Relaxed structures from a DFT study of Rh on Si's site in HfSiO4 (I41/amd)

They can include metastable forms and reference structures, such as a clean host or a free molecule. Learned potentials proposed many of the starting structures, and made any amorphous part.

A periodic cell (Hf16O64RhSi15, charge +2, atomic moments summing to 0.9 μB), relaxed in r2SCAN with forces of up to 0.33 eV/Å left:
96
Lattice="6.5812 -6.5812 5.9708 6.5812 6.5812 5.9708 -6.5812 -6.5812 5.9708" pbc="T T T"
O -1.206 -1.59 2.656
O 1.208 -1.591 2.658
O 1.376 1.258 3.357
Si 0.001 -1.655 3.747
Hf 3.42 1.645 3.758
O 3.272 -2.856 4.147
O 3.31 -0.418 4.161
O 0 -2.891 4.798
O 0.001 -0.467 4.873
Hf 0 -4.948 5.208
Si 3.285 -1.645 5.231
O -4.511 -4.935 5.647
O -2.064 -4.929 5.644
O 2.064 -4.927 5.642
O 4.511 -4.943 5.644
O 2.072 1.652 5.66
O 4.517 1.667 5.655
O 2.072 -1.654 6.319
O 4.51 -1.629 6.294
Si -3.284 -4.944 6.721
Si 3.284 -4.945 6.72
Hf 6.583 -1.482 6.681
Si 3.295 1.654 6.736
Hf 6.583 4.943 6.73
Hf 0 -1.671 6.751
O 6.567 -3.617 6.991
O 0.002 -6.124 7.134
O 6.589 -6.037 7.06
O 0 -3.712 7.114
O 6.583 0.513 7.11
O 6.581 2.912 7.173
O -3.206 -6.165 7.79
O 3.199 -6.164 7.79
O -3.347 -3.74 7.824
O 3.351 -3.741 7.822
O 3.283 0.436 7.808
O 3.318 2.868 7.812
Hf -3.295 -8.227 8.221
Hf 3.296 -8.226 8.223
Si 0.001 -4.901 8.2
Hf 3.287 -1.633 8.208
Si 6.582 1.681 8.233
Rh 6.58 -4.721 8.41
O -1.214 -8.191 8.648
O 1.214 -8.191 8.647
O -1.216 -1.651 8.641
O 1.216 -1.652 8.64
O 5.362 -1.576 8.558
O 7.799 -1.587 8.559
O 5.203 -5.337 9.312
O -1.188 -4.892 9.3
O 1.19 -4.888 9.3
O 5.375 1.612 9.314
O 7.789 1.612 9.315
Si 6.579 -1.743 9.611
Si 0 -8.176 9.728
Hf 3.161 -4.934 9.732
Si 0 -1.621 9.719
Hf 3.297 1.648 9.716
Hf 9.866 1.648 9.712
O 3.312 -9.436 10.117
O 3.271 -6.999 10.132
O 6.573 -3.311 10.139
O 3.314 -2.866 10.119
O 9.853 -2.867 10.121
O 3.303 -0.429 10.128
O 9.856 -0.431 10.127
O 0.001 -9.39 10.791
O 0.001 -6.939 10.776
O -0.001 -2.826 10.814
O 6.584 -0.692 10.843
O 0 -0.396 10.791
Hf 0.001 -11.478 11.126
Si 3.297 -8.225 11.202
Hf 0.003 -4.872 11.225
Si 3.31 -1.649 11.206
Si 9.853 -1.649 11.207
Hf 6.583 -5.058 11.344
O 2.067 -4.913 11.626
O 4.512 -4.931 11.627
O 2.072 -8.212 12.265
O 4.511 -8.235 12.289
O 4.54 -1.709 12.278
O 8.625 -1.711 12.279
O 2.087 -1.623 12.287
O 11.077 -1.619 12.287
Si 3.29 -4.927 12.706
Hf 6.581 -1.57 12.807
O 6.583 -3.694 13.038
O 6.583 -6.145 13.162
O 3.299 -6.146 13.778
O 3.269 -3.713 13.782
Hf 3.293 -8.215 14.176
Si 6.582 -4.878 14.184
O 5.362 -4.867 15.249
O 7.803 -4.866 15.248

A periodic cell (Hf16O64RhSi15, charge +2, atomic moments summing to 2.8 μB), relaxed in r2SCAN with forces of up to 0.33 eV/Å left:
96
Lattice="6.5812 -6.5812 5.9708 6.5812 6.5812 5.9708 -6.5812 -6.5812 5.9708" pbc="T T T"
O -1.204 -1.587 2.661
O 1.206 -1.588 2.662
O 1.269 1.17 3.485
Si 0 -1.672 3.756
Hf 3.386 1.639 3.756
O 3.272 -2.86 4.144
O 3.31 -0.424 4.162
O 0 -2.924 4.789
O 0 -0.527 4.923
Hf -0.001 -4.961 5.218
Si 3.285 -1.651 5.23
O -4.527 -4.926 5.638
O 4.525 -4.93 5.635
O 4.516 1.669 5.646
O -2.076 -4.937 5.658
O 2.076 -4.937 5.657
O 2.077 1.666 5.661
O 2.08 -1.674 6.327
O 4.513 -1.625 6.287
Si -3.309 -4.941 6.722
Si 3.309 -4.942 6.721
Hf 6.583 -1.461 6.661
Si 3.301 1.659 6.734
Hf 6.583 4.939 6.731
Hf 0 -1.682 6.759
O 6.57 -3.561 6.99
O 0.001 -6.13 7.135
O 6.584 -6.026 7.056
O 0 -3.722 7.113
O 6.581 0.527 7.1
O 6.581 2.919 7.178
O -3.268 -6.157 7.803
O 3.268 -6.155 7.804
O -3.393 -3.743 7.832
O 3.394 -3.744 7.831
O 3.283 0.439 7.804
O 3.328 2.87 7.813
Hf -3.298 -8.229 8.22
Hf 3.299 -8.228 8.222
Si 0 -4.908 8.206
Hf 3.292 -1.631 8.208
Si 6.582 1.684 8.236
Rh 6.584 -4.708 8.368
O 7.801 -1.549 8.55
O -1.216 -8.177 8.635
O 1.217 -8.177 8.634
O -1.218 -1.654 8.644
O 1.218 -1.654 8.643
O 5.362 -1.545 8.55
O -1.201 -4.894 9.292
O 1.202 -4.893 9.291
O 5.373 1.603 9.316
O 7.79 1.604 9.317
O 5.315 -5.411 9.453
Si 6.581 -1.723 9.599
Si 0.001 -8.163 9.71
Hf 3.195 -4.942 9.73
Si 0 -1.613 9.719
Hf 3.298 1.645 9.713
Hf 9.864 1.645 9.708
O 3.312 -9.44 10.114
O 3.274 -7.004 10.133
O 6.581 -3.289 10.112
O 3.325 -2.867 10.117
O 9.841 -2.867 10.118
O 3.295 -0.428 10.127
O 9.867 -0.429 10.126
O 0.001 -9.382 10.759
O 0 -6.929 10.764
O -0.001 -2.819 10.815
O 6.583 -0.681 10.84
O 0 -0.386 10.788
Hf 0.001 -11.459 11.1
Si 3.297 -8.232 11.201
Hf 0.003 -4.863 11.214
Si 3.307 -1.649 11.203
Si 9.857 -1.649 11.204
Hf 6.581 -5.09 11.32
O 2.067 -4.911 11.617
O 4.507 -4.916 11.632
O 4.503 -8.255 12.297
O 2.068 -8.208 12.257
O 4.532 -1.697 12.279
O 8.632 -1.697 12.28
O 2.082 -1.626 12.283
O 11.082 -1.625 12.284
Si 3.282 -4.923 12.704
Hf 6.581 -1.577 12.794
O 6.582 -3.691 13.025
O 6.582 -6.148 13.158
O 3.299 -6.144 13.774
O 3.256 -3.711 13.783
Hf 3.289 -8.212 14.176
Si 6.582 -4.874 14.167
O 5.362 -4.862 15.237
O 7.801 -4.861 15.236

A periodic cell (Hf16O64RhSi15, charge -5), relaxed in r2SCAN with forces of up to 0.13 eV/Å left:
96
Lattice="6.5812 -6.5812 5.9708 6.5812 6.5812 5.9708 -6.5812 -6.5812 5.9708" pbc="T T T"
O 1.226 -1.656 2.696
O -1.225 -1.628 2.661
O 1.323 1.115 3.631
Si -0.016 -1.693 3.743
Hf 3.195 1.674 3.713
O 3.353 -0.449 4.133
O 3.302 -2.877 4.167
O -0.025 -2.955 4.773
O -0.101 -0.561 4.897
Hf 0.003 -5.076 5.183
Si 3.287 -1.637 5.22
O -2.066 -5.044 5.591
O 2.052 -4.951 5.648
O 4.444 -4.993 5.595
O -4.461 -4.846 5.631
O 4.49 1.687 5.641
O 2.046 1.79 5.755
O 2.053 -1.649 6.274
O 4.476 -1.569 6.305
Si -3.252 -4.934 6.715
Si 3.284 -4.941 6.722
Hf -0.039 -1.677 6.725
Hf 6.586 -1.66 6.728
Si 3.296 1.684 6.735
Hf 6.586 5.09 6.702
O 6.208 -3.562 6.858
O 6.655 -6.163 6.968
O -0.004 -6.17 7.111
O -0.005 -3.753 7.119
O 6.479 0.501 7.056
O 6.578 2.909 7.154
O -2.918 -3.735 7.737
O -3.313 -6.166 7.766
O 3.271 -6.166 7.778
O 3.29 -3.707 7.769
O 3.289 0.441 7.793
O 3.357 2.877 7.841
Hf -3.298 -8.212 8.227
Hf 3.297 -8.21 8.209
Si 0 -4.958 8.21
Hf 3.324 -1.647 8.194
Si 6.568 1.66 8.18
Rh 7.285 -4.007 8.439
O -1.224 -8.181 8.609
O 1.241 -8.174 8.594
O -1.242 -1.672 8.594
O 1.218 -1.696 8.602
O 5.331 -1.604 8.643
O 7.794 -1.105 8.598
O -1.199 -5.014 9.3
O 1.225 -4.94 9.268
O 5.362 1.595 9.277
O 7.788 1.643 9.27
O 5.265 -5.054 9.445
Si 6.695 -1.934 9.57
Si 0.016 -8.206 9.663
Hf 3.386 -4.942 9.746
Si -0.022 -1.68 9.659
Hf 3.276 1.638 9.703
Hf 9.878 1.614 9.702
O 3.32 -9.449 10.116
O 3.249 -7.031 10.121
O 3.297 -2.856 10.125
O 9.907 -2.834 10.119
O 3.242 -0.433 10.118
O 9.88 -0.422 10.143
O 0.053 -9.465 10.634
O -0.018 -2.881 10.745
O -0.011 -0.446 10.69
O 0.028 -7.005 10.754
O 6.622 -0.553 10.767
O 6.428 -2.868 10.944
Hf 6.542 -4.994 11.046
Si 3.29 -8.238 11.192
Hf -0.024 -4.928 11.178
Si 3.279 -1.646 11.197
Si 9.888 -1.633 11.201
Hf -0.026 -11.524 11.318
O 4.472 -4.952 11.707
O 2.036 -4.94 11.655
O 2.068 -8.269 12.251
O 4.483 -8.226 12.271
O 2.066 -1.669 12.27
O 8.676 -1.68 12.275
O 4.464 -1.615 12.301
O 11.091 -1.631 12.282
Si 3.246 -4.953 12.733
Hf 6.565 -1.679 12.65
O 6.585 -6.188 13.132
O 6.556 -3.688 13.213
O 3.276 -6.172 13.795
O 3.256 -3.719 13.797
Hf 3.142 -8.334 14.181
Si 6.58 -4.959 14.195
O 7.827 -4.978 15.244
O 5.346 -4.975 15.258

A periodic cell (Hf16O64RhSi15, charge -4, atomic moments summing to 1 μB), relaxed in r2SCAN with forces of up to 0.15 eV/Å left:
96
Lattice="6.5812 -6.5812 5.9708 6.5812 6.5812 5.9708 -6.5812 -6.5812 5.9708" pbc="T T T"
O -1.222 -1.639 2.649
O 1.225 -1.661 2.695
Si -0.02 -1.698 3.742
O 1.313 0.965 3.711
Hf 3.147 1.661 3.749
O 3.394 -0.447 4.128
O 3.299 -2.87 4.163
O -0.004 -2.966 4.768
O -0.171 -0.586 4.913
Hf -0.002 -5.085 5.184
Si 3.293 -1.631 5.212
O -2.073 -4.978 5.632
O 2.05 -4.952 5.649
O 4.445 -4.965 5.598
O -4.482 -4.872 5.62
O 4.501 1.678 5.647
O 2.065 1.824 5.758
O 2.057 -1.632 6.261
O 4.479 -1.57 6.3
Hf 6.575 -1.63 6.642
Si -3.292 -4.925 6.718
Si 3.282 -4.931 6.722
Hf -0.014 -1.694 6.712
Si 3.312 1.695 6.745
Hf 6.584 5.085 6.7
O 6.302 -3.544 6.853
O 6.616 -6.167 6.962
O -0.012 -6.167 7.104
O -0.015 -3.748 7.119
O 6.533 0.473 7.082
O 6.572 2.891 7.149
O 3.29 -6.15 7.787
O -3.314 -6.147 7.777
O -3.226 -3.692 7.768
O 3.294 -3.698 7.771
O 3.291 0.448 7.794
O 3.366 2.885 7.85
Hf -3.299 -8.195 8.218
Hf 3.304 -8.202 8.203
Si -0.014 -4.955 8.208
Hf 3.336 -1.637 8.197
Si 6.571 1.653 8.187
Rh 7.142 -4.212 8.508
O -1.221 -8.183 8.59
O 1.245 -8.162 8.591
O -1.208 -1.677 8.599
O 1.242 -1.698 8.599
O 5.355 -1.628 8.617
O 7.857 -1.405 8.578
O -1.232 -4.962 9.277
O 1.214 -4.944 9.267
O 5.365 1.59 9.285
O 7.795 1.609 9.268
O 5.303 -4.991 9.452
Si 0.012 -8.191 9.643
Si 6.66 -1.989 9.589
Hf 3.393 -4.934 9.733
Si 0.017 -1.675 9.665
Hf 3.273 1.65 9.71
Hf 9.879 1.645 9.71
O 3.316 -9.441 10.119
O 3.284 -7.018 10.119
O 3.304 -2.848 10.124
O 9.87 -2.821 10.092
O 3.269 -0.422 10.116
O 9.903 -0.41 10.124
O 0.037 -9.432 10.641
O 0 -6.987 10.739
O 0 -2.874 10.749
O 6.631 -0.57 10.732
O 0.005 -0.437 10.682
O 6.429 -2.891 10.966
Hf 6.559 -5.019 11.121
Si 3.294 -8.229 11.19
Hf -0.022 -4.91 11.174
Si 3.284 -1.635 11.195
Si 9.88 -1.63 11.189
Hf -0.029 -11.523 11.306
O 2.04 -4.923 11.638
O 4.476 -4.959 11.7
O 2.071 -8.225 12.243
O 4.479 -8.248 12.295
O 8.675 -1.656 12.271
O 2.068 -1.649 12.268
O 4.47 -1.603 12.296
O 11.089 -1.638 12.265
Hf 6.568 -1.676 12.649
Si 3.246 -4.921 12.718
O 6.595 -6.192 13.138
O 6.563 -3.698 13.207
O 3.276 -6.14 13.786
O 3.255 -3.701 13.791
Hf 3.279 -8.21 14.173
Si 6.584 -4.959 14.202
O 7.828 -4.965 15.247
O 5.346 -4.97 15.259

A periodic cell (Hf16O64RhSi15, charge -1), relaxed in r2SCAN with forces of up to 0.14 eV/Å left:
96
Lattice="6.5812 -6.5812 5.9708 6.5812 6.5812 5.9708 -6.5812 -6.5812 5.9708" pbc="T T T"
O -1.211 -1.586 2.65
O 1.211 -1.584 2.649
Si 0 -1.62 3.733
Hf 3.283 1.637 3.789
O 3.282 -2.854 4.143
O 3.312 -0.43 4.157
O 0 -2.874 4.782
O -0.001 -0.478 4.886
Hf 0 -4.94 5.226
Si 3.293 -1.647 5.225
O -4.48 -4.937 5.585
O 4.474 -4.937 5.578
O -2.072 -4.938 5.669
O 2.069 -4.938 5.669
O 4.534 1.646 5.657
O 2.105 1.652 5.777
O 2.086 -1.66 6.31
O 4.511 -1.631 6.292
Hf 6.579 -1.628 6.649
Si -3.321 -4.94 6.723
Si 3.32 -4.939 6.721
Hf 0 -1.666 6.704
Hf 6.58 4.977 6.679
O 6.565 -6.152 6.827
O 6.561 -3.656 6.761
Si 3.35 1.646 6.773
O 0.001 -6.148 7.11
O 0.001 -3.729 7.113
O 6.582 0.442 7.142
O 6.583 2.879 7.149
O -3.342 -6.151 7.806
O 3.344 -6.151 7.804
O -3.357 -3.73 7.809
O 3.356 -3.729 7.807
O 3.362 0.418 7.833
O 3.364 2.87 7.837
Hf -3.302 -8.215 8.21
Hf 3.304 -8.215 8.209
Si 0.003 -4.939 8.202
Rh 6.604 -4.831 8.215
Hf 3.303 -1.659 8.21
Si 6.581 1.659 8.219
O -1.226 -8.15 8.579
O 1.227 -8.149 8.578
O -1.225 -1.71 8.594
O 1.226 -1.71 8.594
O 5.371 -1.697 8.608
O 7.791 -1.701 8.607
O -1.216 -4.935 9.274
O 1.222 -4.935 9.274
O 5.372 1.645 9.31
O 7.79 1.645 9.309
Si 0.001 -8.161 9.639
O 5.342 -5.024 9.621
O 7.835 -5.03 9.635
Si 0 -1.695 9.658
Si 6.581 -1.675 9.693
Hf 3.305 1.643 9.722
Hf 9.857 1.643 9.722
Hf 3.311 -4.944 9.751
O 3.298 -9.436 10.115
O 3.272 -7.012 10.127
O 3.285 -2.869 10.124
O 9.878 -2.87 10.125
O 3.297 -0.443 10.114
O 9.864 -0.443 10.113
O 0.002 -9.409 10.627
O 0.001 -0.453 10.665
O 0 -6.978 10.759
O 0.001 -2.879 10.77
O 6.582 -2.848 10.818
O 6.581 -0.432 10.752
Hf -0.005 -11.515 11.1
Si 3.287 -8.228 11.196
Hf 0.002 -4.922 11.194
Si 3.287 -1.652 11.195
Si 9.875 -1.652 11.195
Hf 6.582 -4.958 11.291
O 2.051 -4.935 11.624
O 4.479 -4.931 11.739
O 2.069 -8.216 12.264
O 4.494 -8.241 12.281
O 2.07 -1.655 12.267
O 11.092 -1.658 12.266
O 4.498 -1.644 12.273
O 8.665 -1.644 12.273
Si 3.235 -4.936 12.74
Hf 6.582 -1.636 12.663
O 6.581 -6.178 13.144
O 6.581 -3.697 13.138
O 3.221 -6.163 13.801
O 3.221 -3.712 13.805
Hf 3.279 -8.241 14.183
Si 6.582 -4.935 14.18
O 5.341 -4.939 15.219
O 7.822 -4.939 15.221

A periodic cell (Hf16O64RhSi15, charge -4, atomic moments summing to 1 μB), relaxed in r2SCAN with forces of up to 0.18 eV/Å left:
96
Lattice="6.5812 -6.5812 5.9708 6.5812 6.5812 5.9708 -6.5812 -6.5812 5.9708" pbc="T T T"
O 1.217 -1.68 2.697
O -1.23 -1.581 2.691
Si -0.009 -1.639 3.758
Hf 3.144 1.582 3.813
O 3.28 -2.892 4.183
O 3.239 -0.476 4.168
O -0.105 -2.88 4.823
O 0.079 -0.484 4.886
Hf -0.051 -4.962 5.244
Si 3.241 -1.685 5.255
O -2.089 -5.162 5.594
O 4.474 -4.98 5.641
O 2.059 -4.966 5.661
O -4.433 -4.817 5.668
O 2.039 1.632 5.683
O 4.479 1.622 5.7
O 2.029 -1.692 6.332
O 4.455 -1.609 6.321
Si 3.285 -4.952 6.736
Hf -0.098 -1.677 6.745
Hf 6.548 -1.698 6.682
Hf 6.574 5.058 6.73
Si -3.238 -4.738 6.837
Si 3.258 1.634 6.766
O 6.404 -3.608 6.974
O 6.706 -6.185 7.07
O 0.146 -3.759 7.134
O -2.385 -3.344 7.117
O 6.551 0.442 7.143
O -0.021 -6.173 7.168
O 6.555 2.886 7.162
O 3.271 -6.174 7.798
O -3.174 -6.117 7.819
O 3.297 -3.733 7.813
O 3.242 0.41 7.828
O 3.265 2.863 7.83
O 8.947 -3.987 8.142
Hf -3.308 -8.186 8.215
Hf 3.286 -8.225 8.227
Si -0.004 -4.94 8.244
Hf 3.252 -1.663 8.227
Si 6.556 1.657 8.216
O -1.241 -8.208 8.62
O 1.201 -8.213 8.606
O 1.193 -1.687 8.645
O -1.24 -1.615 8.631
O 7.758 -1.623 8.63
Rh 7.176 -4.657 8.749
O 5.306 -1.627 8.669
O 1.203 -4.951 9.327
O -1.239 -4.893 9.308
O 5.331 1.632 9.283
O 7.75 1.656 9.328
O 5.313 -5.048 9.505
Si -0.015 -8.2 9.685
Si 6.552 -1.66 9.706
Si -0.03 -1.645 9.711
Hf 9.861 1.593 9.732
Hf 3.366 -4.95 9.751
Hf 3.274 1.632 9.793
O 3.148 -7.014 10.08
O 3.263 -2.873 10.146
O 9.918 -2.894 10.145
O 3.215 -0.462 10.121
O 3.384 -9.414 10.152
O 9.853 -0.45 10.162
O -0.002 -9.426 10.709
O -0.032 -6.99 10.764
O -0.028 -2.857 10.788
O 6.551 -2.85 10.823
O -0.017 -0.425 10.763
O 6.585 -0.446 10.799
Si 3.309 -8.172 11.208
Hf 6.483 -4.995 11.229
Hf -0.036 -4.913 11.214
Si 3.274 -1.655 11.214
Si 9.875 -1.667 11.207
Hf 0.021 -11.498 11.398
O 2.01 -4.944 11.668
O 4.426 -4.926 11.733
O 4.523 -7.766 12.182
O 2.081 -8.276 12.27
O 2.08 -1.652 12.308
O 4.501 -1.665 12.275
O 8.649 -1.69 12.278
O 11.072 -1.65 12.307
Hf 6.574 -1.667 12.693
Si 3.199 -4.961 12.773
O 6.618 -6.183 13.184
O 6.57 -3.715 13.174
O 3.172 -6.178 13.846
O 3.228 -3.715 13.819
Hf 3.26 -8.425 14.132
Si 6.575 -4.949 14.245
O 5.316 -4.951 15.259
O 7.801 -4.93 15.311

A periodic cell (Hf16O64RhSi15, charge -5), relaxed in r2SCAN with forces of up to 0.12 eV/Å left:
96
Lattice="6.5812 -6.5812 5.9708 6.5812 6.5812 5.9708 -6.5812 -6.5812 5.9708" pbc="T T T"
O 1.158 -1.688 2.579
O -1.586 -2.532 3.368
Si -0.196 -1.672 3.589
Hf 3.192 1.673 3.707
O 3.259 -2.793 4.061
O 3.311 -0.401 4.099
O 0.28 -2.832 4.824
O -0.092 -0.486 4.758
Hf 0.162 -4.876 5.215
Si 3.314 -1.614 5.171
O 4.529 -4.664 5.362
O -4.422 -5.006 5.561
O 2.239 -4.984 5.638
O -2.001 -4.833 5.614
O 4.539 1.684 5.613
O 2.112 1.674 5.666
O 4.544 -1.621 6.225
O 2.139 -1.573 6.283
Hf 6.619 -1.718 6.641
Hf 0.047 -1.62 6.593
Hf 6.61 5.185 6.603
Si 3.641 -4.975 6.73
Si -3.249 -4.914 6.668
Si 3.338 1.671 6.703
O 6.661 -3.653 6.905
O 0.033 -6.101 7.086
O 0.077 -3.681 7.106
O 6.632 0.454 7.078
O 6.556 2.898 7.102
Rh 6.138 -5.501 7.58
O -3.236 -6.134 7.74
O -3.311 -3.69 7.734
O 3.382 -3.684 7.744
O 3.184 -6.152 7.809
O 3.387 0.438 7.752
O 3.315 2.879 7.783
Hf -3.337 -8.186 8.174
Si 0.034 -4.898 8.186
Hf 3.341 -1.637 8.162
Si 6.606 1.664 8.161
Hf 3.494 -8.191 8.258
O 5.564 -7.287 8.266
O 1.249 -8.116 8.518
O -1.182 -1.621 8.547
O -1.213 -8.156 8.555
O 1.268 -1.612 8.564
O 5.406 -1.628 8.579
O 7.847 -1.616 8.613
O -1.204 -4.885 9.227
O 7.842 1.679 9.246
O 1.229 -4.866 9.274
O 5.438 1.508 9.275
O 7.873 -4.99 9.371
O 5.28 -4.767 9.43
Si 0.039 -8.121 9.596
Si 0.039 -1.612 9.618
Hf 3.362 -4.911 9.706
Si 6.617 -1.618 9.663
Hf 3.369 1.741 9.669
Hf 9.917 1.69 9.667
O 3.341 -7.014 10.126
O 3.272 -2.806 10.086
O 9.906 -2.83 10.054
O 3.357 -0.382 10.063
O 9.966 -0.412 10.086
O 2.836 -9.462 10.191
O 0.032 -9.34 10.64
O 0.032 -6.923 10.691
O 0.032 -2.81 10.704
O 0.033 -0.371 10.668
O 6.639 -0.398 10.745
O 6.613 -2.808 10.753
Hf 6.605 -4.939 10.965
Hf 0.057 -11.415 11.134
Si 3.331 -1.584 11.146
Si 3.261 -8.256 11.166
Hf 0.007 -4.875 11.165
Si 9.9 -1.637 11.156
O 2.079 -4.895 11.601
O 4.52 -4.926 11.663
O 4.509 -8.32 12.214
O 11.115 -1.7 12.225
O 2.113 -1.555 12.221
O 4.539 -1.617 12.22
O 8.673 -1.64 12.186
O 2.105 -8.102 12.3
Hf 6.644 -1.628 12.639
Si 3.291 -4.912 12.679
O 6.637 -6.157 13.012
O 6.64 -3.668 13.057
O 3.292 -6.135 13.746
O 3.274 -3.673 13.727
Hf 3.318 -8.21 14.142
Si 6.647 -4.927 14.074
O 7.877 -4.969 15.137
O 5.391 -4.924 15.096

A periodic cell (Hf16O64RhSi15, charge -3, atomic moments summing to 1.8 μB), relaxed in r2SCAN with forces of up to 0.20 eV/Å left:
96
Lattice="6.5812 -6.5812 5.9708 6.5812 6.5812 5.9708 -6.5812 -6.5812 5.9708" pbc="T T T"
O 1.208 -1.625 2.644
O -1.241 -1.635 2.691
Si 0.004 -1.653 3.73
Hf 3.161 1.65 3.756
O 3.276 -2.853 4.147
O 3.291 -0.433 4.157
O 0 -2.906 4.779
O 0.131 -0.531 4.894
Hf 0.013 -4.957 5.221
Si 3.293 -1.647 5.227
O -4.419 -5.058 5.552
O 2.082 -4.949 5.64
O 4.494 -4.891 5.621
O -2.041 -4.944 5.66
O 2.082 1.636 5.728
O 4.52 1.651 5.662
O 2.095 -1.667 6.32
O 4.505 -1.666 6.302
Hf 6.596 -1.684 6.644
Si -3.292 -4.945 6.711
Si 3.305 -4.943 6.727
Hf 0.015 -1.66 6.711
Si 3.32 1.647 6.745
Hf 6.57 5.061 6.687
O 7.081 -3.566 6.755
O 6.57 -6.174 6.955
O 0.006 -6.156 7.113
O 0.014 -3.734 7.123
O 6.603 0.448 7.118
O 6.575 2.886 7.145
O 3.266 -6.177 7.773
O -3.319 -6.15 7.796
O -3.311 -3.701 7.751
O 3.232 -3.717 7.792
O 3.321 0.418 7.809
O 3.32 2.865 7.823
Hf -3.319 -8.203 8.206
Hf 3.281 -8.219 8.213
Si -0.016 -4.949 8.215
Rh 6.041 -4.421 8.222
Hf 3.296 -1.657 8.205
Si 6.587 1.657 8.196
O 1.197 -8.201 8.581
O -1.25 -8.145 8.564
O -1.227 -1.681 8.589
O 1.22 -1.68 8.603
O 5.358 -1.597 8.616
O 7.816 -1.627 8.636
O 1.194 -4.964 9.293
O -1.246 -4.935 9.266
O 5.373 1.624 9.289
O 7.794 1.633 9.297
O 7.815 -4.936 9.458
Si -0.036 -8.181 9.64
O 5.205 -5.496 9.674
Si -0.009 -1.678 9.667
Si 6.582 -1.669 9.682
Hf 3.297 1.626 9.7
Hf 9.885 1.652 9.719
Hf 3.335 -4.959 9.759
O 3.271 -9.466 10.144
O 3.167 -7.05 10.096
O 3.307 -2.864 10.106
O 9.874 -2.852 10.105
O 3.304 -0.453 10.094
O 9.884 -0.425 10.126
O -0.109 -9.43 10.621
O -0.014 -6.994 10.749
O -0.012 -2.879 10.75
O 0 -0.441 10.684
O 6.531 -2.857 10.79
O 6.586 -0.445 10.77
Hf 6.574 -5 11.126
Si 3.281 -8.224 11.19
Hf -0.018 -4.922 11.189
Si 3.286 -1.654 11.184
Si 9.871 -1.65 11.19
Hf 0.051 -11.514 11.256
O 2.053 -4.926 11.631
O 4.49 -4.819 11.759
O 4.524 -8.211 12.236
O 2.106 -8.12 12.286
O 2.072 -1.652 12.254
O 8.646 -1.663 12.254
O 11.072 -1.654 12.277
O 4.491 -1.638 12.265
Si 3.24 -4.903 12.739
Hf 6.569 -1.666 12.664
O 6.58 -6.174 13.12
O 6.589 -3.695 13.134
O 3.26 -6.138 13.797
O 3.201 -3.692 13.819
Hf 3.277 -8.224 14.169
Si 6.575 -4.935 14.176
O 5.333 -4.948 15.219
O 7.813 -4.943 15.234

A periodic cell (Hf16O64RhSi15, charge -2, atomic moments summing to 1 μB), relaxed in r2SCAN with forces of up to 0.10 eV/Å left:
96
Lattice="6.5812 -6.5812 5.9708 6.5812 6.5812 5.9708 -6.5812 -6.5812 5.9708" pbc="T T T"
O -1.191 -1.578 2.612
O 1.237 -1.62 2.682
Si -0.005 -1.617 3.724
Hf 3.235 1.618 3.793
O 3.353 -0.454 4.134
O 3.306 -2.881 4.172
O -0.013 -2.871 4.777
O -0.125 -0.475 4.872
Hf -0.004 -4.937 5.224
Si 3.286 -1.646 5.223
O 4.458 -5.057 5.576
O -4.464 -4.813 5.572
O -2.07 -4.928 5.669
O 2.061 -4.945 5.67
O 4.526 1.637 5.66
O 2.098 1.705 5.782
O 2.051 -1.626 6.274
O 4.477 -1.58 6.313
Si -3.324 -4.935 6.722
Si 3.315 -4.938 6.723
Hf -0.028 -1.655 6.695
Hf 6.549 -1.698 6.655
Hf 6.604 4.985 6.652
O 6.927 -6.216 6.768
O 6.243 -3.664 6.777
Si 3.344 1.663 6.774
O -0.002 -6.146 7.112
O -0.007 -3.727 7.113
O 6.567 0.423 7.142
O 6.587 2.865 7.142
O -3.321 -6.178 7.764
O 3.354 -6.124 7.836
O -3.363 -3.75 7.835
O 3.311 -3.695 7.766
O 3.331 0.438 7.84
O 3.376 2.889 7.836
Hf -3.292 -8.23 8.209
Hf 3.319 -8.195 8.207
Rh 6.564 -4.951 8.209
Si -0.005 -4.937 8.208
Hf 3.283 -1.643 8.208
Si 6.577 1.644 8.21
O -1.21 -8.182 8.577
O 1.24 -8.137 8.583
O -1.249 -1.737 8.581
O 1.201 -1.691 8.577
O 7.764 -1.714 8.582
O 5.335 -1.672 8.653
O -1.226 -4.947 9.275
O 1.216 -4.927 9.276
O 5.368 1.647 9.306
O 7.786 1.642 9.306
Si 0.014 -8.17 9.644
O 7.85 -5.273 9.641
Si -0.024 -1.705 9.642
O 5.298 -4.588 9.65
Si 6.579 -1.675 9.695
Hf 9.859 1.62 9.726
Hf 3.296 1.669 9.722
Hf 3.336 -4.909 9.765
O 3.32 -9.407 10.092
O 3.3 -6.993 10.135
O 9.854 -2.88 10.135
O 3.217 -2.836 10.105
O 9.834 -0.465 10.094
O 3.266 -0.41 10.144
O 0.055 -9.416 10.635
O -0.067 -0.459 10.632
O 6.585 -0.421 10.748
O -0.012 -6.988 10.759
O 0.002 -2.887 10.757
O 6.7 -2.815 10.845
Hf -0.003 -11.519 11.152
Si 3.278 -8.219 11.194
Hf -0.006 -4.937 11.194
Hf 6.576 -4.934 11.236
Si 9.876 -1.654 11.194
Si 3.287 -1.645 11.195
O 2.046 -4.929 11.632
O 4.473 -4.999 11.756
O 4.522 -1.666 12.245
O 4.467 -8.261 12.296
O 2.053 -8.241 12.254
O 2.096 -1.717 12.284
O 8.687 -1.612 12.296
O 11.102 -1.633 12.254
Si 3.227 -4.956 12.746
Hf 6.602 -1.636 12.666
O 6.576 -6.176 13.135
O 6.578 -3.697 13.136
O 3.194 -6.182 13.808
O 3.24 -3.732 13.813
Hf 3.254 -8.261 14.182
Si 6.577 -4.937 14.18
O 5.337 -4.938 15.224
O 7.816 -4.936 15.224
